{"compound": "Sr2SnIrO6", "space_group": "P21/c", "method": "r2SCAN", "volume per atom [Å^3/atom]": 13}
{"compound": "Hf2CuSi4", "space_group": "Cmcm", "method": "r2SCAN", "volume per atom [Å^3/atom]": 16}
{"compound": "C18H15NO5", "space_group": "Cc", "method": "r²SCAN+rVV10", "volume per atom [Å^3/atom]": 10}
{"compound": "In2Ga2Al", "space_group": "P4/mbm", "method": "r2SCAN", "volume per atom [Å^3/atom]": 22}
{"compound": "AgAu4", "space_group": "C2/m", "method": "r2SCAN", "volume per atom [Å^3/atom]": 17}
{"compound": "Sr2Pd3Ag", "space_group": "P63/mmc", "method": "r2SCAN", "volume per atom [Å^3/atom]": 21}
{"compound": "Nb2Rh5Al", "space_group": "Pbam", "method": "r2SCAN", "volume per atom [Å^3/atom]": 15}
{"compound": "Sr2ZnO2Br2", "space_group": "I4/mmm", "method": "r²SCAN+rVV10", "volume per atom [Å^3/atom]": 20}
{"compound": "V5GeSi2", "space_group": "I4/mcm", "method": "r2SCAN", "volume per atom [Å^3/atom]": 13}
{"compound": "PbTiO3", "space_group": "P21/m", "method": "r²SCAN+rVV10", "volume per atom [Å^3/atom]": 14, "lab value": "PbTiO3 (P4mm): volume = 12.68 Å³/atom (298 K, diffraction)"}
{"compound": "Li2PuZr2Se6", "space_group": "C2/m", "method": "r2SCAN", "volume per atom [Å^3/atom]": 24}
{"compound": "Ho2MgGe2", "space_group": "P4/mbm", "method": "r2SCAN", "volume per atom [Å^3/atom]": 22}